First-principles data

Task: estimate the HSE06 result for GdLaCs2S4 (space group P-3m1, No. 164).
Answer: theoretical min. direct gap 3.19 eV

Task: estimate the r2SCAN+rVV10 result for C20H12CuN2O4 (space group P2_1/c, No. 14).
Answer: theoretical min. direct gap 1.79 eV

Q: What does HSE06 give for PdNiS4 (space group C2/c, No. 15)?
A: The theoretical min. direct gap is 1.34 eV, the theoretical SOC-corrected band gap is 1.12 eV and the theoretical SOC-corrected minimum direct gap is 1.34 eV.

Q: What does r2SCAN give for AgSr2O2Cl (space group R-3m, No. 166)?
A: The theoretical min. direct gap is 3.54 eV.

Task: estimate the HSE06 result for C12H26N2O10 (space group P-1, No. 2).
Answer: theoretical min. direct gap 6.50 eV and theoretical SOC-corrected band gap 6.50 eV

Task: estimate the HSE06 result for Mg3Fr2H8 (space group C2/m, No. 12).
Answer: theoretical min. direct gap 3.64 eV, theoretical SOC-corrected band gap 3.31 eV and theoretical SOC-corrected minimum direct gap 3.58 eV

Q: What does GW (G0W0@r2SCAN) give for KYO2 (space group R-3m)?
A: The theoretical min. direct gap is 6.51 eV, the renormalisation factor Z at the valence-band maximum is 0.77, the CBM quasiparticle weight Z is 0.85, the theoretical SOC-corrected band gap is 6.49 eV and the theoretical SOC-corrected minimum direct gap is 6.49 eV.

Task: estimate the HSE06 result for SrB5O7F3 (space group Cmc2_1, No. 36).
Answer: theoretical min. direct gap 8.62 eV and theoretical SOC-corrected band gap 8.62 eV

Task: estimate the HSE06 result for Sn2Cs2SeS2 (space group C2/m, No. 12).
Answer: theoretical min. direct gap 1.07 eV, theoretical SOC-corrected band gap 0.92 eV and theoretical SOC-corrected minimum direct gap 1.05 eV

Q: What does HSE06 give for C10H28ClN5O11S (space group C2, No. 5)?
A: The theoretical min. direct gap is 5.53 eV and the theoretical SOC-corrected band gap is 5.53 eV.

Task: estimate the r2SCAN+rVV10 result for Na8As2Te (space group Immm, No. 71).
Answer: theoretical min. direct gap 0.92 eV and theoretical SOC-corrected band gap 0.85 eV

Task: estimate the HSE06 result for CuYTe2 (space group P3m1, No. 156).
Answer: theoretical min. direct gap 2.10 eV, theoretical SOC-corrected band gap 0.87 eV and theoretical SOC-corrected minimum direct gap 1.84 eV
Experimentally, CuYTe2 (low-temperature trigonal, P-3m1) has a band gap of 0.6 eV (ceramic).

Task: estimate the HSE06 result for Co5Li7O12 (space group P-1, No. 2).
Answer: theoretical min. direct gap 2.51 eV

Q: What does r2SCAN give for AlGaMgS4 (space group Imma, No. 74)?
A: The theoretical min. direct gap is 1.33 eV.

Task: estimate the HSE06 result for Rb3KTe2 (space group P-4m2).
Answer: theoretical min. direct gap 2.77 eV, theoretical SOC-corrected band gap 2.54 eV and theoretical SOC-corrected minimum direct gap 2.57 eV

Task: estimate the HSE06 result for AcPm2Tl3Te6 (space group C2/m, No. 12) (remark: 4f levels left out).
Answer: theoretical min. direct gap 2.02 eV, theoretical SOC-corrected band gap 1.08 eV and theoretical SOC-corrected minimum direct gap 1.83 eV

Q: What does HSE06 give for vanadyl selenite (space group P2_1/c, No. 14)?
A: The theoretical min. direct gap is 3.29 eV.

Task: estimate the HSE06 result for Pb3(SeO3)2I2 (space group C2/c).
Answer: theoretical min. direct gap 3.67 eV, theoretical SOC-corrected band gap 3.15 eV and theoretical SOC-corrected minimum direct gap 3.20 eV

Q: What does HSE06 give for NaK2RbBr4 (space group Cmcm, No. 63)?
A: The theoretical min. direct gap is 5.23 eV, the theoretical SOC-corrected band gap is 5.10 eV and the theoretical SOC-corrected minimum direct gap is 5.10 eV.

Q: What does r2SCAN+rVV10 give for C9H15NO7 (space group Cc, No. 9)?
A: The theoretical min. direct gap is 5.26 eV.

Task: estimate the HSE06 result for IrInSc2O8 (space group Cmmm, No. 65).
Answer: theoretical min. direct gap 0.73 eV

Task: estimate the GW (G0W0@r2SCAN) result for MgBa2B6O12 (space group R-3, No. 148).
Answer: theoretical min. direct gap 8.91 eV, renormalisation factor Z at the valence-band maximum 0.80, CBM quasiparticle weight Z 0.87, theoretical SOC-corrected band gap 8.55 eV and theoretical SOC-corrected minimum direct gap 8.91 eV
Experiment gives it an optical gap of 6.97 eV (single crystal, UV transmission cut-off).

Task: estimate the HSE06 result for PuK3Sb2Se6 (space group C2/m, No. 12).
Answer: theoretical min. direct gap 2.04 eV

Task: estimate the HSE06 result for ZrRb2Br4Cl2 (space group I4/mmm, No. 139).
Answer: theoretical min. direct gap 3.77 eV and theoretical SOC-corrected band gap 3.71 eV

Task: estimate the r2SCAN result for Sm4Si2O7Se3 (space group I4_1/amd, No. 141) (remark: 4f levels left out).
Answer: theoretical min. direct gap 2.84 eV

Q: What does HSE06 give for CrSrCsS4 (space group P2_1/m, No. 11)?
A: The theoretical min. direct gap is 0.92 eV.

Task: estimate the HSE06 result for RbBS3 (space group P2_1/c, No. 14).
Answer: theoretical min. direct gap 3.57 eV and theoretical SOC-corrected band gap 3.47 eV

Task: estimate the HSE06 result for BNH2F2 (space group Cmc2_1, No. 36).
Answer: theoretical min. direct gap 9.93 eV and theoretical SOC-corrected band gap 9.93 eV

Task: estimate the HSE06 result for Fr2NaCmCl6 (space group Fm-3m, No. 225).
Answer: theoretical min. direct gap 6.20 eV and theoretical SOC-corrected band gap 5.70 eV

Q: What does HSE06 give for hexagonal LaCl3 (space group P63/m)?
A: The theoretical min. direct gap is 5.77 eV and the theoretical SOC-corrected band gap is 5.70 eV.
As measured, it has an optical gap of 6.53 eV (10 K, luminescence excitation spectrum) and a band gap of 7.0 eV.

Task: estimate the HSE06 result for C7H8S (space group P21/c).
Answer: theoretical min. direct gap 4.79 eV and theoretical SOC-corrected band gap 4.72 eV

Q: What does r2SCAN give for BaMoO4 (space group C2/m)?
A: The theoretical min. direct gap is 4.29 eV.
In experiments on BaMoO4 (scheelite, I41/a), the optical gap is 4.5 eV (powder, ball-milled 5 h at 500 rpm, crystallite size 24 nm, UV-Vis absorption).